DFT results

iron monoboride [#62], +2% biaxial strain parallel to (010) by PET-OMat-S (machine-learned potential) -> volume per atom 8 Å³ per atom [measured: unstrained FeB (Pnma): volume 8.23 Å³/atom (300 K, diffraction)]
Cs2PbSnI6 [Pmc21], -0.75% biaxial strain in the (001) plane by HSE06@PBE -> calculated VBM–CBM gap 2.7 eV [measured: CsPb0.5Sn0.5I3 (alloy, Pnma): band gap 1.34 eV (film, optical absorption)]
ordered Mg₀.₂Zn₀.₈S [#160], at a pressure of 4 GPa by DFT (LDA) -> volume per atom 18 Å³ per atom
ordered Ta₀.₅Nb₀.₅N [#38], Amm2 atomic arrangement with 42% mixed pairs by DFT-PBEsol -> ΔEf -1.4 eV per atom
O₉Pb₃Sn₂Zr [#164] by DFT-PBE -> me* 0.32 m_e
Ir₅Mo₇Pt₃W [#6], under uniaxial strain of +1% in the [001] direction by MACE-MPA-0 (machine-learned potential) -> ΔE vs. the undeformed cell 1.699 meV/atom, uniaxial stress (tension positive) 3.603 GPa
sodium hexachlorostannate(IV) [#225] by DFT-PBE (remark: doubtful) -> directionally averaged hole effective mass (harmonic mean) 1.494 m_e
Mn2Fe3Ni3 [Pmm2] by PET-OMat-S (machine-learned potential) -> lowest Γ-point phonon frequency excluding acoustic modes (imaginary reported as negative) 105.4 1/cm